Computed values

## Zr2TiPdSi4 (space group Pm), -2.4% biaxial strain in the (010) plane
r2SCAN results
volume: 16.3 Å³/atom

## wurtzite-derived MgGeN2, -2% biaxial strain in the (001) plane
LDA results
volume: 11.2 Å³/atom

## YNiC2 (space group #38)
r2SCAN results
volume: 12.1 Å³/atom

## WTaS4 (space group #187)
LDA results
volume: 17.8 Å³/atom

## LaYTi2O6 (space group #123), at 1.5 GPa
PET-OMat-S (machine-learned potential) results
volume: 12.0 Å³/atom

## TlBiSeTe (space group #160), -1% biaxial strain in the (0001) plane
PET-MAD-S 1.6 (machine-learned potential) results
volume: 32.8 Å³/atom

## In6Ga2Te3Se5 (space group Pm), -2% biaxial strain in the (001) plane
MACE-MPA-0+D3(BJ) (machine-learned potential) results
volume: 29.6 Å³/atom

## Sn4AsF4Cl (space group Cm), at 3 GPa
LDA results
volume: 17.8 Å³/atom

## InGaSbAs (space group #160)
MACE-MPA-0 (machine-learned potential) results
volume: 29.7 Å³/atom

## TaZrTi2Si8 (space group #38)
r2SCAN results
volume: 14.9 Å³/atom

## W3Mo2 (space group #12), -1.6% biaxial strain in the (001) plane
r2SCAN results
volume: 15.6 Å³/atom

## NaHF2 (space group #166)
PBEsol results
volume: 12.1 Å³/atom
observed: volume = 11.98 Å³/atom (diffraction)

## Hf2ZrTiO8 (space group #121)
SevenNet-0 (machine-learned potential) results
volume: 11.2 Å³/atom

## Nb2Mo4Co7 (space group #160)
MACE-MPA-0 (machine-learned potential) results
volume: 13.0 Å³/atom

## M′-NdTaO4, -2% biaxial strain in the (010) plane
PBEsol results
volume: 12.7 Å³/atom
observed: unstrained NdTaO4 (C2/c): volume = 13.06 Å³/atom (diffraction)

## AlCl3 (space group #12), +0.75% biaxial strain in the (001) plane
PBE+D3 results
volume: 23.3 Å³/atom
observed: unstrained AlCl3 (C2/m): volume = 22.09 Å³/atom (diffraction)